Simulation summary

crystal & space group & system & measured & functional & remark & result \\
\hline
trigonal ordered HfS$_{0.5}$SeTe$_{0.5}$ & #156 & substitutional bromine on the sulfur site, biaxially strained by +1.2% in the ordered crystal's own (0001) plane, 1 out of 4 & - & PBE+D3(BJ) & - & lattice parameter a 3.755 Å; length of lattice vector c 12.38 Å; mean distance between the dopant and its 3 nearest neighbours 2.808 Å; volume change per atom 0.956 % \\
hexagonal bismuth telluride chloride & #186 & two-dimensional structure, 3 monolayers & BiTeCl (P63mc): band gap = 0.77 eV (an absorption edge that doping may raise slightly, at 5 K, by infrared transmission, on thin flakes) & PBE+D3(BJ) & - & theoretical band gap 0.27 eV \\
rhombohedral ordered ScAl$_{0.5}$Ga$_{0.5}$O$_3$ & #146 & substitutional titanium on the scandium site (site 2 of 2), 1-in-8 replacement & - & GGA-PBEsol & - & net μ$_{spin}$ per cell 1 Bohr magnetons; maximum atom-resolved spin moment 0.804 Bohr magnetons \\
tetragonal BaMn$_2$P$_2$ & #139 & substitutional arsenic on the phosphorus site, 1-in-10 replacement & - & revPBE & doubtful: it includes the strain energy of another functional's geometry & ΔE$_{sub}$ 0.76 eV \\